Simulation summary

ScTiCo4 (space group F-43m) / r2SCAN / cell volume per atom 12 Å3/atom
Ta2W2Nb (space group I4mm) / r2SCAN / cell volume per atom 17 Å3/atom
Ca3N2 (space group P-3m1), +2.4% biaxial strain in the (10-10) plane / AM05 / cell volume per atom 17 Å3/atom
Ta2AsP (space group Pmc21) / r2SCAN / cell volume per atom 17 Å3/atom
Ga4NP3 (space group R3m) / PBEsol / cell volume per atom 18 Å3/atom
TaMo5 (space group P2/m), +1% strain applied along the [100] axis / HSE06 / cell volume per atom 16 Å3/atom
MgLiCuSnS4 (space group I-4), +3% equibiaxial strain in (001) / PBEsol / cell volume per atom 21 Å3/atom
InGa3N4 (space group Pm) / PET-OMAD-S (machine-learned potential) / cell volume per atom 12 Å3/atom
L12 ScIr3 (space group Pm-3m) / LDA / cell volume per atom 15 Å3/atom
HfZrSnS6 (space group Cm) / r2SCAN+rVV10 / cell volume per atom 23 Å3/atom
Pt3SeS5 (space group P3m1) / r2SCAN+D3(BJ) / cell volume per atom 19 Å3/atom
Ca2NiPd (space group Immm) / r2SCAN / cell volume per atom 21 Å3/atom
Be2HgZnTe4 (space group P3m1) / HSE06 / cell volume per atom 27 Å3/atom
TaNb2Mn3 (space group P4/mmm) / MS-PBEl / cell volume per atom 14 Å3/atom
Rh2As2SeS (space group Pm) / PBEsol / cell volume per atom 17 Å3/atom
La3AlC (space group Pm-3m) / OFR2 / cell volume per atom 28 Å3/atom
Rb3At2IBr3Cl3 (space group Cm) / PBEsol / cell volume per atom 36 Å3/atom
Nb3Rh (space group Pm-3n), +1% strain applied along the [110] axis / HSE06 / cell volume per atom 17 Å3/atom [experiment: unstrained Nb3Rh (Pm-3n): volume 16.73 Å³/atom (diffraction)]
BaAu2Sn (space group R-3m) / SevenNet-0 (machine-learned potential) / cell volume per atom 29 Å3/atom
Mg2AgZn2Hg (space group C2/m), +2.25% equibiaxial strain in (001) / BEEF-vdW / cell volume per atom 20 Å3/atom
Sr2ZnNi3Si4N2 (space group C222) / HSE06 / cell volume per atom 15 Å3/atom
Sr2Ag (space group Pnnm) / OFR2 / cell volume per atom 42 Å3/atom
SrAgBi (space group I41md) / PBEsol / cell volume per atom 30 Å3/atom [experiment: SrAgBi (P63/mmc): volume 29.10 Å³/atom (diffraction)]
K3La3S3Te2Se (space group Cm) / MACE-MPA-0 (machine-learned potential) / cell volume per atom 34 Å3/atom